First-principles data

Pb2SSe (No. 74) by PBEsol => formation energy -0.5 eV/atom
CsCl-type TiCu, initial symmetry P4/mmm by PBEsol (remark: doubtful: it includes the strain energy of another functional's geometry) => formation energy 0.0 eV/atom; vs experimental value: TiCu (P4/nmm): formation enthalpy = -22.2 kJ/mol (powder, calorimetry)
monoclinic La2MnNiO6 by PBE+U => formation energy -2.8 eV/atom
GeSiO4 (No. 119) by SevenNet-0 (machine-learned potential) => formation energy -2.1 eV/atom